DFT results

HSE06 hybrid DFT run on tetragonal Ti₃Au₂In (P4/mmm), 8 GPa finished: density of states within about 0.2 eV of the Fermi level = 0.467 states/eV per atom, spin polarisation near the Fermi level = 10.80 %
HSE06 hybrid DFT run on vacancy-ordered double perovskite Rb₂SeBr₆ finished: theoretical smallest direct gap = 2.911 eV, hole mass (harmonic mean over directions) = 1.845 m_e
PET-OMAD-S (machine-learned potential) run on orthorhombic Pt₆GeSi₂ (Fmmm), (001) biaxial strain, ε = +0.8% finished: energy relative to the unstrained cell = 1.981 meV/atom, mean in-plane stress, positive in tension = 2.591 GPa
PET-OMat-S (machine-learned potential) run on hexagonal W₂TiTe₆ (P-6m2) (remark: doubtful: it includes the strain energy of another functional's geometry) finished: energy of formation = -0.2 eV per atom
HSE06 hybrid DFT run on orthorhombic TiCoNiCu (Pmmm) finished: lowest optical phonon at the zone centre (negative if imaginary) = 173.6 cm⁻¹
DFT (PBEsol) run on trigonal PbCdSnTe₃ (P3m1), (0001) biaxial strain, ε = +2.4% finished: theoretical band gap = 0.0 eV
rSCAN run on tetragonal Ba₄Bi₂S (I4/mmm) finished: theoretical smallest direct gap = 0.872 eV
HSE06 hybrid DFT run on monoclinic SnAsS₃ (C2/m) finished: onset of strong absorption (10 per μm) = 2.457 eV, reflectance at 589 nm = 31.93 %, refractive index at 589 nm = 3.598, extinction coefficient at 193 nm = 2.007
DFT (PBEsol) run on orthorhombic Fe₆GaAl₅ (Cmmm), AFM stacking of FM (001) layers finished: lattice constant a = 4.013 Å, lattice constant b = 12.04 Å, lattice constant c = 5.724 Å, density = 6.481 g/cm³, mean distance to the nearest neighbour = 2.455 Å
HSE06 hybrid DFT run on tetragonal PdCu₈ (I4/mmm) finished: theoretical band gap = 0.0 eV
PET-OMat-S (machine-learned potential) run on SnGe2Si2 (Imm2), +4.5% uniaxial strain along [100] finished: volume = 25 Å³ per atom
r2SCAN meta-GGA run on monoclinic Pb₃Se₄ (C2/m) finished: energy of formation = -0.4 eV per atom
DFT (PBEsol) run on tetragonal LiMnBi (P4/nmm) (remark: not the ground state) finished: volume = 23 Å³ per atom
DFT (PBEsol) run on PbGe3 (P-4m2), +1% biaxial strain in the (110) plane finished: volume = 27 Å³ per atom
DFT-LDA run on tetragonal NiZrGeAs (P4/nmm), 4 GPa (remark: doubtful: the average over energy may be far from the value at the Fermi level itself, and can even change the other way) finished: density of states within about 0.2 eV of the Fermi level = 0.791 states/eV per atom
rVV10 run on triclinic C₆H₄F₈N₂O₆ (P-1), (100) biaxial strain, ε = +0.8% finished: volume = 11 Å³ per atom [measured: unstrained C6H4F8N2O6 (P-1): volume 11.69 Å³/atom (293 K, diffraction)]